{"formula": "ordered Ga₀.₅Al₀.₅P₀.₂₅Sb₀.₂₅As₀.₅", "sg": "No. 42", "xc": "WC", "volume [Å³ per atom]": 24}
{"formula": "In₃NAsSb", "sg": "No. 156", "xc": "r²SCAN", "remark": "doubtful", "resistivity at 300 K [μΩ cm]": 104}
{"formula": "AgMn2InTe4", "sg": "I-42m", "case": "-0.75% biaxial strain in the (001) plane", "xc": "DD-RSH-CAM", "net moment [μB per atom]": 0.0}
{"formula": "SnGeBi₂Te₅", "sg": "No. 160", "case": "+0.8% [1-100] uniaxial strain", "xc": "HSE", "calculated smallest direct gap [eV]": 0.440}
{"formula": "ordered SrW₀.₅Mo₀.₅O₄", "sg": "No. 82", "xc": "HSE", "energy of formation [eV per atom]": -2.6}
{"formula": "TaMo₄", "sg": "No. 139", "xc": "PET-OMat-S (machine-learned potential)", "volume [Å³ per atom]": 16}
{"formula": "Fr₃CsPt₂H₄", "sg": "No. 38", "xc": "HSE", "calculated smallest direct gap [eV]": 2.067}
{"formula": "Ga₄N₃P", "sg": "No. 8", "case": "using the Al₄N₃P cell parameters", "xc": "r²SCAN", "mean distance to the nearest neighbour [Å]": 1.973, "mean distance from the Ga site to its first shell of neighbours [Å]": 1.968}
{"formula": "BaCuBSe₃", "sg": "No. 12", "xc": "DD-r²SCANH", "calculated band gap [eV]": 2.2}
{"formula": "ordered Hf₂Nb₂In₀.₅Ga₀.₅", "sg": "No. 65", "xc": "GGA-PBEsol", "elastic Debye temperature [K]": 263.7}
{"formula": "Al₂NP", "sg": "No. 26", "xc": "PET-OMat-S (machine-learned potential)", "energy of formation [eV per atom]": -0.9}
{"formula": "Sr₃SeTe₂", "sg": "No. 164", "xc": "DFT-LDA", "elastic Debye temperature [K]": 233.3}
{"formula": "Sr₂Ag₃In", "sg": "No. 8", "xc": "PET-OMat-S (machine-learned potential)", "energy of formation [eV per atom]": -0.3}
{"formula": "ordered Ta₀.₇₅Nb₀.₂₅AsP", "sg": "No. 1", "xc": "r²SCAN", "highest zone-centre vibration of the computed cell [cm⁻¹]": 377.6, "energy of mixing from NbAsP and TaAsP in the C2/m structure [meV/atom]": -0.344}
{"formula": "magnesium bromide (MgBr₂)", "sg": "No. 166", "xc": "r²SCAN+D3(BJ)", "remark": "without LO-TO splitting", "top optical phonon [cm⁻¹]": 305}
{"formula": "ZnScSe₂", "sg": "No. 166", "case": "using the MgScSe₂ cell parameters", "xc": "r²SCAN", "remark": "without LO-TO splitting", "top optical phonon [cm⁻¹]": 274}
{"formula": "InGa₅BAs₇", "sg": "No. 160", "case": "-3% [0001] uniaxial strain", "xc": "GGA-PBEsol", "lowest optical phonon at the zone centre (negative if imaginary) [cm⁻¹]": 31.40}
{"formula": "MgZn₂Se₃", "sg": "No. 36", "case": "using the MgZn₂S₃ cell parameters", "xc": "DSH", "calculated band gap [eV]": 4.3}
{"formula": "wurtzite-kesterite Ag₂ZnSiS₄", "case": "under uniaxial strain of -3% in the [001] direction, other dimensions fixed", "xc": "HSE", "mean distance to the nearest neighbour [Å]": 2.248, "shortest distance from Ag to its first shell of neighbours [Å]": 2.507, "longest distance from Ag to its first shell of neighbours [Å]": 2.583}
{"formula": "Ti4NiCu3", "sg": "P4mm", "xc": "r²SCAN", "energy of formation [eV per atom]": -0.2}
{"formula": "Al₃GaSnSb₂Te", "sg": "No. 8", "xc": "r²SCAN", "energy of formation [eV per atom]": -0.2}
{"formula": "InAl₂P₃", "sg": "No. 119", "xc": "GGA-PBEsol", "volume [Å³ per atom]": 22}
{"formula": "beta-Sn", "sg": "I41/amd", "case": "+0.5% uniaxial strain along [100]", "xc": "GGA-PBEsol", "volume [Å³ per atom]": 27, "measured": "unstrained Sn (I41/amd): volume 27.06 Å³/atom (298 K, diffraction)"}
{"formula": "MgZnSn2As4", "sg": "Pc", "xc": "GGA-PBEsol", "remark": "doubtful: the gap is so narrow that the bands may be inverted", "mean electron mass [electron masses]": 0.02}